Calculated properties

According to r2SCAN+rVV10, wurtzite ZnO (space group P63mc) has a volume per atom of 12 Å³ per atom. Experimentally, it has a volume of 11.90 Å³/atom (293 K, diffraction).
According to r2SCAN+rVV10, InLi2BS3 (space group Pnma) has a calculated bandgap energy of 1.7 eV.
According to r2SCAN+rVV10, Cu2TlTe2 (space group I4/mmm) has a rigidity modulus of 16 GPa and an E-modulus of 42 GPa.
According to r²SCAN, the Al20Zn7Mo9(301) surface (space group C2/m) has a surface energy γ of 1.8 J/m^2.
According to r2SCAN, against HSE06's band edges, Li replacing Mg in BeMg3Te4 (space group I-42m) has a dopant acceptor ionization energy EA − EV of 0.65 eV and a deepest defect transition level, from the nearer of the VBM and CBM of 0.65 eV.
According to r2SCAN+rVV10, RuSc4Br6 (space group Pbam) has an E_form of -1.5 eV atom⁻¹.
According to r²SCAN, the Pt3W(100) surface (space group C2/m) has a work function φ of 5.1 eV.
At the HSE level, BeSiB2N4 (space group I-4) shows a calculated minimum direct band gap of 4.81 eV, a crystal density of 3.43 g/cc and a formation energy ΔEcp relative to the most competing phases of 126 meV per atom.
At the HSE06 (on a learned potential's structures, which DFT didn't relax again where its forces were small, with any size correction from that potential's own relaxations, and in HSE06's lattice) level, corundum-type Ta2Mg4O9 (ion: Cu, by: interstitial, directions: 1) shows a copper interstitial migration energy along the most favorable pathway (HSE06) of 1.75 eV.
According to r²SCAN, Be2Fe (space group P3m1) has a volume per atom of 9 Å³ per atom. In the lab, Be2Fe (P63/mmc) shows a volume of 8.84 Å³/atom (diffraction).
According to HSE, α-GaGeTe has a calculated bandgap energy of 0.9 eV.
At the r²SCAN level, Ga6RuFe (space group Cmmm) shows a rigidity modulus of 72 GPa and an E-modulus of 181 GPa.
According to HSE, RuAsP (space group Pmn21) has a calculated bandgap energy of 1.0 eV. Experiment gives RuAsP (phase not stated) an optical gap of 0.8 eV (298 K, approximate, sintered powder, diffuse reflectance).
According to r²SCAN, the Na self-interstitial in Na2SiO3 (space group Cmc21) has a binding energy of an extra sodium atom to the host lattice of -2.65 eV, a voltage for inserting one sodium atom of -2.65 V, a relaxation volume of one Na interstitial of 21.0 Å3 and a change in total magnetic moment of the cell on adding one Na atom of 0.00 μ_B.
At the HSE level, α-PbO2-type SnO2 (space group Pbcn) shows a calculated bandgap energy of 3.1 eV. In the lab, SnO2 (Pbcn) shows a band gap of 3.74 eV (film, optical transmission).
At the r2SCAN+rVV10 level, LaSr2O3 (space group I4/mmm) shows a rigidity modulus of 62 GPa and an E-modulus of 158 GPa.